When F migration by the interstitial mechanism in GeO2 (rutile, charge -1) is calculated with CCSD(T) embedded in RPA+ (remark: this method missed its lab check), the energy barrier to migration along [0 0 1] is 0.08 eV.
When the (130) face of MnSn4Te5 (space group I4) (outermost layer Te, subsurface MnSn4Te3, from the bulk band edges) is calculated with r2SCAN+rVV10, the ionisation energy is 4.12 eV.
We ran r2SCAN meta-GGA on a dilute Nb solute in YNi4As2 (space group P42/mnm) (remark: it replaces Y) and found that its solution energy at the solubility limit is 0.70 eV and its relaxation volume ΔV_rel is -8.6 Å³ per solute atom.
When aluminum incorporated on the silicon sublattice (Al_Si) in Zn2GeSiN4 (space group P21) is calculated with r2SCAN with HSE06 band edges (remark: further charges may be stable), the trap level Et − Ev (0/-) is 0.69 eV and the trap depth Ec − Et (0/-) is 3.47 eV.
We ran r2SCAN meta-GGA on a neutral nitrogen vacancy (V_N) in HfTi5N5 (space group C2/m) (Wyck. 2b, frac. coords. 0 0.5 0, N-rich environment) and found that its formation energy before geometry optimization is 3.54 eV and its total magnetic moment change ΔM is 0.3 μB.
We ran r2SCAN meta-GGA on the (0001) face of ScCo6Ge4 (space group P-6m2) (outermost layer Co3Ge3, subsurface ScCo3Ge) and found that its electron work function is 4.72 eV.
Experimentally, SiC (hexagonal, P63mc) has a mean surface energy of 3 J/m². We ran r2SCAN meta-GGA on the (11-20) face of 33R-SiC (outermost layer SiC, subsurface SiC) and found that its surface energy is 3.08 J/m^2.
We ran r2SCAN meta-GGA on the (001) surface of MgNb2O6 (space group P42/mnm) (ending in half a plane of MgO2 over NbO2) and found that its perpendicular relaxation of the outermost magnesium atoms away from the slab's central plane is 0.09 Å and its perpendicular relaxation of the outermost oxygen atoms away from the slab's central plane is 0.06 Å.
When a dilute Cu solute in NbCoAs (space group Pnma) is calculated with r2SCAN meta-GGA (remark: it replaces As), the solution energy at the solubility limit is 0.51 eV and the relaxation volume ΔV_rel is -2.2 Å³ per solute atom.
We ran r2SCAN with HSE06 band edges on interstitial Li in Sr2(NO3)(OH)3 (space group P-62m) (in equilibrium with the phases into which the crystal would decompose) and found that its E_form at the VBM (q = +1) is -1.16 eV and its E_form at the VBM (q = 0) is 1.65 eV.
When Sc migration by the interstitial mechanism in Sc2SbAs (space group P63/mmc) (path: the easiest) is calculated with r2SCAN on a learned potential's paths, the migration energy ΔEm is 2.12 eV.
When Li on Mg's site in brannerite-type MgV2O6 (space group C2/m) is calculated with r2SCAN with HSE06 band edges, the number of unpaired electrons in the +3 charge state is 0.00, the number of unpaired electrons in the +2 charge state is 1, the number of unpaired electrons in the +1 charge state is 0.00 and the number of unpaired electrons in the -1 charge state is 0.00.
We ran r2SCAN meta-GGA on the (10-10) face of Mg3ReH7 (space group P63/mmc) (outermost layer Mg2H3, subsurface 4 H, from the bulk band edges) and found that its ionisation energy is 4.30 eV.
We ran r2SCAN meta-GGA on a random alloy of Fe0.25Cd0.75Pt (space group P4/mmm) and found that its ΔEf is -0.34 eV atom⁻¹.
When a random alloy of LaDyO3 (space group Ia-3) is calculated with r2SCAN meta-GGA, the mixing energy is 25.0 meV per atom, the interaction parameter Ω is 0.250 eV per shared site, the crystal density is 7.01 g/cm^3 and the relative volume of mixing ΔV_mix/V_Vegard is -0.2 %.
When Te vacancy in Cd4Te3S (space group Pmm2) (site 1c at 0.5 0 0.27, in the growth that favours it most) is calculated with r2SCAN+rVV10 with HSE06 band edges (remark: further charges may be stable), the E_form (EF at midgap) is 1.48 eV.
When the (001) face of Cu2AuPSe4 (space group I-42m) (outermost layer a half layer of Cu, subsurface 2 Se) is calculated with r2SCAN meta-GGA, the surface energy is 0.26 J/m^2.
We ran r2SCAN meta-GGA on a neutral Sc vacancy in Sc2Mg2Cu2AuZn (space group P-4m2) (Sc-rich) and found that its E_form is 2.03 eV.
When chlorine incorporated on the oxygen sublattice (Cl_O) in theta-Al2O3 (4i, frac. coords. 0.16 0 0.61, growth conditions minimizing the defect's E_form) is calculated with r2SCAN with HSE06 band edges (remark: further charges may be stable), the E_form at the VBM (q = +1) is -2.17 eV.
We ran r2SCAN+rVV10 on ordered Mg0.2Hg0.8Te (space group I-4m2) and found that its shortest Mg–Te bond length is 2.78 Å and its shortest Hg–Te bond length is 2.82 Å.
When CuF2 (P21/c) is measured, the volume is 11.57 Å³/atom (diffraction). We ran r2SCAN meta-GGA on monoclinic CuF2 and found that its volume is 11.5 Å³/atom.
When manganese incorporated on the gallium sublattice (Mn_Ga) in ZnInGaO4 (space group R3m) is calculated with HSE06 hybrid DFT (remark: further charges may be stable), the emission FWHM at room temperature for electron capture in charge state +1 is 0.74 eV.
We ran r2SCAN+rVV10 with HSE06 band edges on manganese incorporated on the tantalum sublattice (Mn_Ta) in Tl3Cu3Ta2S8 (space group C2) (remark: further charges may be stable) and found that its trap level Et − Ev (2-/3-) is 1.74 eV and its trap depth Ec − Et (2-/3-) is 0.88 eV.
When chlorine incorporated on the oxygen sublattice (Cl_O) in V2O5 (space group Pnma) (4c site (0.29, 0.25, 0.88)) is calculated with r2SCAN+rVV10 with HSE06 band edges, the full width at half maximum of the emission band at room temperature for hole capture at charge 0 is 0.39 eV.
When magnesium incorporated on the silicon sublattice paired with an interstitial lithium atom (Mg_Si–Li_i) in low quartz (SiO2) is calculated with HSE06 hybrid DFT (remark: the host may rearrange around Mg_Si–Li_i(+2)), the trap level Et − Ev (2+/+) is 0.48 eV and the trap depth Ec − Et (2+/+) is 7.31 eV.
We ran r2SCAN on a learned potential's paths on zinc hopping between interstitial positions in wurtzite ZnSe (space group P63mc) (ion charge: 2, path: the easiest) and found that its migration energy ΔEm is 0.12 eV.
When a random alloy of V0.233W0.767B (space group Cmcm) is calculated with r2SCAN meta-GGA, the mixing energy is -28.1 meV per atom, the interaction parameter Ω is -0.315 eV per shared site, the crystal density is 13.52 g/cm^3 and the relative volume of mixing ΔV_mix/V_Vegard is 0.4 %.
When the (10-11) face of 4H-BaRhO3 (space group P63/mmc) (outermost layer O (out of BaO3), subsurface Ba and, on the other side, outermost layer BaO2 (out of BaO3), subsurface Ba) is calculated with r2SCAN meta-GGA, the average surface energy of the two slab faces is 1.02 J/m^2 and the isotropic part of the mean tensile surface stress is 0.5 N/m.
We ran HSE06 hybrid DFT on an interstitial hydrogen atom (H_i) in CaAl2O4 (space group P21/m) and found that its trap level Et − Ev (+/-) is 3.97 eV and its trap depth Ec − Et (+/-) is 2.91 eV.
We ran HSE06 hybrid DFT on Mo migration by the interstitial mechanism in GaN (wurtzite, charge +3, unpaired electrons: 3) (remark: If the spin changes on the way, to 1 unpaired electrons, the barrier in r2SCAN could be as low as 1.70 eV; If the spin changes on the way, to 1 unpaired electrons, the barrier in HSE06 could be as low as 1.93 eV; this method missed its lab check) and found that its (0 0 1) in-plane migration barrier is 2.04 eV.
When an interstitial hydrogen atom (H_i) in Y5ScN6 (space group C2/m) is calculated with r2SCAN with HSE06 band edges, the trap level Et − Ev (+/0) is 1.07 eV and the trap depth Ec − Et (+/0) is 0.00 eV.
When the (101) face of Ruddlesden–Popper Sr2FeO3F (outermost layer a half layer of Fe2O2, subsurface OF) is calculated with r2SCAN+U, the surface energy is 0.85 J/m^2.